| Compound | Space group | System | Theory | Remark | Result | experimental value |
|---|---|---|---|---|---|---|
| (112̄0)-oriented rhombohedral CuAgCo₂ surface | R3m, no. 160 | 3.9 Å thick film | DFT (r2SCAN) | - | electronic DOS in a window of about ±0.2 eV centered on the Fermi energy 0.469 states/eV per atom; spin polarization near E_F -44.88 %; largest local spin magnetic moment μ_spin 2.063 Bohr magnetons | - |
| tetragonal Al₃Zr₁₂Mg | P4/mmm, no. 123 | Ni atom occupying an Al lattice site (site 2 of 2), site fraction 1/6 | hybrid DFT (HSE06) | doubtful: it includes the strain energy of another functional's geometry | substitution energy E_sub 1.79 eV | - |
| FeMn2CoNi8 | P-31m | - | DFT (r2SCAN) | - | electronic DOS in a window of about ±0.4 eV centered on the Fermi energy 0.812 states/eV per atom; spin polarization near E_F -58.83 %; isotropic shear modulus μ (Hill approximation) 77.40 GPa; Hill Young's modulus E_H 204.0 GPa; elastic constant C11 299.5 GPa; elastic constant C12 151.2 GPa | - |
| (110)-oriented orthorhombic nickel monosilicide surface | Pmmn, no. 59 | 8.8 Å thick film | r2SCAN+rVV10 | - | computed bandgap energy 0.00 eV | bulk NiSi (Pnma): band gap = 0 eV (a metal, no gap) |
| (110)-oriented monoclinic Zn₂Cs₂STe₂ surface | C2/m, no. 12 | 8.2 Å thick film | hybrid DFT (HSE06) | - | surface energy γ 0.16 J/m^2 | - |
| orthorhombic MoTiV₂O₈ | Cmm2, no. 35 | - | r2SCAN+D3(BJ)-ATM | - | electronic DOS in a window of about ±0.4 eV centered on the Fermi energy 0.336 states/eV per atom; spin polarization near E_F 94.48 %; largest local spin magnetic moment μ_spin 1.317 Bohr magnetons | - |
| monoclinic AlGa₃InAs₃Sb₂ | Cm, no. 8 | - | MACE-MPA-0+D3(BJ) (machine-learned potential) | - | isotropic aggregate V_P 4.227 km/s; transverse wave speed c_T in a polycrystalline solid 2.202 km/s; Debye characteristic temperature from elastic data 247.3 K | - |
| hexagonal zirconium diselenide | P6₃/mmc, no. 194 | Sb atom occupying a Se lattice site (site 2 of 2), site fraction 1/24 | rVV10 | - | substitution energy E_sub 1.89 eV | - |
| monoclinic ordered InTe₀.₅Se₀.₅ | Cm, no. 8 | two-dimensional crystal, 2 ML | rVV10 | - | CBM effective mass 0.35 m0 | - |
| (101̄0)-oriented hexagonal Al₆Cu₃Sr₂ surface | P6̄2m, no. 189 | 20.1 Å thick film | rev-vdW-DF2 | - | work function Φ 3.21 eV | - |
| tetragonal RhU₂C₂ | I4/mmm, no. 139 | Si atom occupying a C lattice site, site fraction 1/10 | DFT (LDA) | doubtful | substitution energy E_sub 1.91 eV | - |
| Sc8Ru2ZnCu | I4/mmm | - | DFT (r2SCAN) | - | electronic DOS in a window of about ±0.4 eV centered on the Fermi energy 0.881 states/eV per atom; Sc₄RuZn–Sc₄RuCu mixing energy (P4/mmm endmembers as reference) 5.566 meV atom⁻¹ | - |
| (010)-oriented wolframite-type magnesium molybdate surface | P2/c, no. 13 | 11.4 Å thick film | CHGNet 0.3.0 (machine-learned potential) | - | surface energy γ 0.34 J/m^2 | - |
| tetragonal Sn₆SiO₈ | I4̄m2, no. 119 | Ti atom occupying a Sn lattice site, site fraction 1/12 | DFT (r2SCAN) | - | c-axis length 10.64 angstrom; average distance from the dopant site to its 2 nearest neighbors 1.865 angstrom; lattice volume change on a per-atom basis -1.995 % | - |
| monoclinic Cu₃Ni₂Co₂ | C2/m, no. 12 | - | DFT (r2SCAN) | - | net magnetization 0.72 μB/atom | - |
| (101̄0)-oriented trigonal Sn₂Cu₃Ni₆Sb surface | P3̄m1, no. 164 | 10.8 Å thick film | DFT (r2SCAN) | - | computed bandgap energy 0.00 eV | - |
| Ta4Rh | - | (110) film, about 10 Å thick ({310} on the underlying cubic axes), with Ti for the outermost Ta | DFT (r2SCAN) | - | electronic DOS in a window of about ±0.2 eV centered on the Fermi energy 1.050 states/eV per atom | - |
| Cu3AsTe4 | Pmn21 | - | r2SCAN+SOC | - | electronic DOS in a window of about ±0.4 eV centered on the Fermi energy 0.385 states/eV per atom | - |
| tetragonal NiPdP | P4/nmm, no. 129 | - | MACE-MPA-0 (machine-learned potential) | doubtful: the cell is unstable against strain in DFT | bulk modulus K 141 GPa | - |
| Ga5Al2P3As4 | P1 | Sn substituting for Al (next to 4 As), 1 in 4 | DFT-PBEsol | doubtful | substitution energy E_sub 1.63 eV | - |
| hexagonal RuSc₆Ge₂ | P6̄2m, no. 189 | - | PET-MAD-S 1.6 (machine-learned potential) | - | bulk modulus K 77 GPa | - |
| Ti2Te3Se3 | Pm | - | r2SCAN+rVV10 | doubtful: it includes the strain energy of another functional's geometry | E_form -0.76 eV/atom | - |
| Ta2S3 | - | (110) film, about 11 Å thick, with Nb for the outermost Ta | DFT (r2SCAN) | - | E_vac − E_CBM 3.27 eV | - |
| (101̄0)-oriented hexagonal Al₃PtNb₂ surface | P6₃/mmc, no. 194 | 4.5 Å thick film | DFT-PBEsol | - | electronic DOS in a window of about ±0.2 eV centered on the Fermi energy 0.973 states/eV per atom | - |
| (110)-oriented tetragonal Au₄Ca₅Ge surface | P4/mmm, no. 123 | 10.0 Å thick film | optB88-vdW | doubtful: it includes the strain energy of another functional's geometry | surface energy γ 0.82 J/m^2 | - |
| monoclinic Sn₄CuPd₂ | C2/m, no. 12 | - | DFT-PBEsol | - | unit-cell parameter a 7.423 angstrom; unit-cell parameter b 4.284 angstrom; c-axis length 9.339 angstrom; volumetric mass density 8.713 g/cc; mean NN distance 2.656 angstrom; Cu–neighbour distance averaged over the 8 closest atoms 2.716 angstrom | - |
| uranyl metaborate | - | two-dimensional crystal | HISS | - | valence band maximum below the vacuum level 10.11 eV | - |
| monoclinic In₆TeSeF₁₄ | Cm, no. 8 | - | SevenNet-0+D3(BJ) (machine-learned potential) | - | E_form -2.05 eV/atom | - |
| (001)-oriented orthorhombic InZnSr₃ surface | Cmcm, no. 63 | 8.5 Å thick film | TM | - | work function Φ 2.96 eV | - |
| orthorhombic GaPt₃Ba₂ | Pmm2, no. 25 | - | DFT-PBEsol | - | electronic DOS in a window of about ±0.4 eV centered on the Fermi energy 0.519 states/eV per atom | - |
| orthorhombic SnIn₂CdAs₂P₂ | Fmm2, no. 42 | - | DFT (r2SCAN) | - | P–neighbour distance averaged over the 4 closest atoms 2.567 angstrom | - |
| MgZnAg4Si2S8 | Amm2 | - | PET-MAD-S 1.6 (machine-learned potential) | - | E_form -0.70 eV/atom | - |